Calculated properties

compound	symmetry	case	method	result	measured
CaZnO2	I41/amd	-	DFT (PBEsol)	volume 11.7 Å³ per atom	-
face-centered cubic Al	-	uniaxially strained by -1% along [110]	RPBE	theoretical band gap 0.00 eV	unstrained Al (Fm-3m): band gap = 0 eV (a metal, no gap)
hexagonal InN	-	-	TPSS	volume 16.0 Å³ per atom	volume = 15.39 Å³/atom (diffraction)
Na2Au	I4/mcm	-	DFT (PBEsol)	phonon-limited resistivity at 300 K 4.2 μΩ cm	-
Rb	I4/mmm	-	DFT (PBEsol)	density 1.647 g/cm³; mean distance to the nearest neighbour 4.821 Å; lattice constant a 5.641 Å; lattice constant c 5.417 Å; shortest distance from Rb to another atom 4.821 Å	Rb (cubic, Im-3m): density = 1.53 g/cm³
AuIn2	Fm-3m	at 4 GPa	DFT (PBEsol)	volume 22.1 Å³ per atom	AuIn2 (Fm-3m) at ambient pressure: volume = 22.91 Å³/atom (diffraction)
L12 ScPt3	-	-	DFT (PBEsol)	phonon-limited resistivity at 300 K 15.1 μΩ cm	-
Ag	Fm-3m	-	DFT (PBE)	volume 17.8 Å³ per atom	volume = 16.87 Å³/atom (diffraction)